Simulation summary

We ran r2SCAN meta-GGA on the (10-10) facet of CaMg5Zn3P6 (P31m) and found that its surface energy γ is 0.87 J/m2.
We ran r2SCAN+rVV10 on ZnFeAl2Te6 (P1) and found that its formation energy is -0.35 eV per atom.
We ran r2SCAN+U+rVV10 on NiZrSnO6 (P321) and found that its formation energy is -2.08 eV per atom.
We ran r2SCAN meta-GGA on NaCuMnSe2 (P3m1) and found that its formation energy is -0.85 eV per atom.
We ran r2SCAN+U on LiSr6Cu2O9 (Immm) (remark: the magnetic order is undecided) and found that its net spin moment is 0.00 Bohr magnetons per atom.
We ran r2SCAN meta-GGA on Cu2PdGeO5 (Pmma) and found that its formation energy is -1.00 eV per atom.
We ran r2SCAN meta-GGA on NaReSiO6 (P2_1) and found that its V/N is 17.4 Å³ per atom.
We ran r2SCAN meta-GGA on CoSi (Pnma) and found that its K0 is 194 GPa. Experimentally, CoSi (P213) has a bulk modulus of 207 GPa.
We ran r2SCAN meta-GGA on RbBeSb (Pnma) and found that its mass density is 3.77 g cm⁻³, its signed distance to the hull of all other phases (positive above) is 27 meV/atom and its cohesive energy of the solid is 2.72 eV per atom.
We ran r2SCAN meta-GGA on BaCoN (Cmcm) and found that its shear modulus G is 26 GPa and its Young modulus is 68 GPa.
When KNaTi2Te4 (P-3m1) (double counting: fixed, bands: r2scan, kelvin: 600) is calculated with r2SCAN+DMFT at 600 K with a fixed double counting, paramagnetic, the DMFT gap in the paramagnetic phase is 0.0 eV, the maximum persistent local moment μ_loc (one Cartesian component, paramagnetic DMFT) is 0.79 Bohr magnetons and the largest equal-time local moment ⟨m_z²⟩^(1/2) from dynamical mean-field theory (DMFT) is 1.61 Bohr magnetons.
When the (02-21) surface of Ta2Mn3Al (R-3m) is calculated with r2SCAN meta-GGA, the workfunction is 4.44 eV.
We ran r2SCAN+rVV10 on GeSb2S7 (P2_1) and found that its mass density is 3.43 g cm⁻³, its signed distance to the hull of all other phases (positive above) is 47 meV/atom and its cohesive energy of the solid is 3.35 eV per atom.
When KV3Te3 (P2_1/m) (spin polarisation off) is calculated with r2SCAN+rVV10, the mass density is 5.43 g cm⁻³, the cohesive energy of the solid is 3.96 eV per atom and the density of states at the Fermi level is 0.597 per eV per atom.
We ran r2SCAN meta-GGA on NaLuGe (P6_3/mmc) and found that its formation energy is -0.54 eV per atom.
We ran r2SCAN meta-GGA on ZrTiMn4 (R3m) and found that its largest atomic magnetic moment is 3.06 Bohr magnetons, its μ_0M_s is 0.50 T and its absolute DOS spin polarization at EF is 36 %.